Computed values

| Crystal | Symmetry | Theory | Remark | Result | experiment |
|---|---|---|---|---|---|
| Co2NiGe3 | C2/m | GGA-PBEsol | - | elastic Debye temperature θD 318.2 K | - |
| Ca5Cu | P4/mmm, No. 123 | HSE | - | calculated energy gap 0.00 eV | - |
| Br4Cs2I2Sn | I4/mmm, No. 139 | DFT-LDA | - | calculated energy gap 0.63 eV | Br4Cs2I2Sn (alloy, Fm-3m): optical gap = 1.63 eV (film, UV-vis-NIR absorption edge) |
| Sr2CoAuP2 | P-6m2 | PBEsol+DMFT | - | largest screened d-shell local moment in the paramagnetic phase 0.956 μ_B; max. d-shell μ_inst 1.552 μ_B; quasiparticle mass enhancement 1/Z 2.301 | - |
| As2SiTi3Zr3 | P-62m, No. 189 | r²SCAN | - | formation energy from the elements -1.06 eV atom⁻¹ | - |
| Ti3Ni | P4/mmm | r²SCAN | - | average DOS within approximately ±0.2 eV of the Fermi level 1.105 states/eV per atom; average band velocity magnitude at EF 2.394 10⁵ m/s | - |
| AsGa5P4 | R3m, No. 160 | AM05 | - | formation energy from the elements -0.39 eV atom⁻¹ | - |
| BGa2InPSb3 | Cm, No. 8 | r²SCAN | - | theoretical density 5.421 g cm⁻³; mean nearest-neighbour distance 2.371 Å; lattice parameter a 13.88 Å; unit cell dimension b 4.117 Å; c-axis length 7.188 Å; conventional unit cell angle β 99.48 degrees | - |
| BaPtS | P6_3/mmc, No. 194 | DFT-LDA | - | average DOS within approximately ±0.2 eV of the Fermi level 0.150 states/eV per atom | - |
| Cd4PbSeTe4 | R3m, No. 160 | PBEsol+D3(BJ) | - | calculated energy gap 0.44 eV | - |
| Cu4LiSc | F-43m, No. 216 | LAK | - | average DOS within approximately ±0.2 eV of the Fermi level 0.624 states/eV per atom | - |
| magnesium sulphate | Pmn2_1, No. 31 | DD-r2SCANH | - | calculated minimum direct energy gap 10.57 eV | - |
| As3GaIn3N | R3m, No. 160 | MACE-MPA-0 (machine-learned potential) | without LO-TO splitting | maximum zone-center phonon frequency (no LO-TO splitting) 516 cm⁻¹ | - |
| InN6Sc2Y3 | Cmmm, No. 65 | DFT-LDA | doubtful: it includes the strain energy of another functional's geometry | formation energy from the elements -1.73 eV atom⁻¹ | - |
| AgCuPS4 | I-4 | PET-OMAD-S (machine-learned potential) | - | bulk modulus B 44 GPa | - |
| BiHMgPb | P4/nmm, No. 129 | SevenNet-l3i5 (machine-learned potential) | without LO-TO splitting | maximum zone-center phonon frequency (no LO-TO splitting) 220 cm⁻¹ | - |